crystal	space group	expt.	functional	B_0 [GPa]
Sc-Zr-Nb-Al compound ScZrNbAl3	R3m	-	r2SCAN meta-GGA	111
calcium silver tin oxide (CaAg2SnO4)	C2/c	-	r2SCAN+rVV10	115
Sr12Al14O33	P1	-	r2SCAN meta-GGA	96
pyrochlore PbTiO3	-	PbTiO3 (tetragonal perovskite, P4mm): bulk modulus = 88 GPa (single crystal, Brillouin light scattering)	r2SCAN+U	151
strontium lanthanum tin oxide (Sr5LaSn4O14)	Cm	-	r2SCAN+rVV10	136
uranium zirconium carbide (UZrC2)	Fd-3m	-	r2SCAN meta-GGA	164
Ga2BAs3	Cc	-	r2SCAN meta-GGA	89
Ba4Cu3O6(O2)	R3m	-	r2SCAN+U	103
Nd4TeSe5	P21/m	-	r2SCAN+rVV10	69
scandium iridium oxide (Sc6IrO12)	R-3	-	r2SCAN meta-GGA	178
platinum titanium oxide (PtTi15O32)	I-4m2	-	r2SCAN+U	194
wadsleyite-type Mn2GeO4	-	Mn2GeO4 (olivine, Pnma): bulk modulus = 123 GPa (powder, 300 K, high-pressure synchrotron x-ray diffraction)	r2SCAN+U	158
α-B2O3	P3121	B2O3 (amorphous): bulk modulus = 12.83 GPa (adiabatic, from measured elastic constants, Brillouin scattering)	r2SCAN meta-GGA	52
NpCoC	P42/mmc	-	r2SCAN meta-GGA	114
vanadium gallium boride (V2GaB2)	Cmmm	-	DFT (PBEsol)	214
Li2ZnSiTe4	I-4	-	r2SCAN+rVV10	32
Hf2CP	P63/mmc	-	r2SCAN meta-GGA	192
hafnium titanium nitride (HfTi2N3)	C2/m	-	r2SCAN meta-GGA	279
Rb2BiNbO6	P4mm	-	r2SCAN meta-GGA	117
hafnium mercury carbide (Hf3Hg2C2)	R-3m	-	r2SCAN meta-GGA	141
Ba4Sr5Mn8TiO27	R-3m	-	r2SCAN meta-GGA	105
FeB-type ZrGe	-	-	r2SCAN meta-GGA	132
BaGdCo3B3F	P4/nmm	-	r2SCAN meta-GGA	120
Tb-W-Ga compound Tb4WGa12	Im-3m	-	r2SCAN meta-GGA	89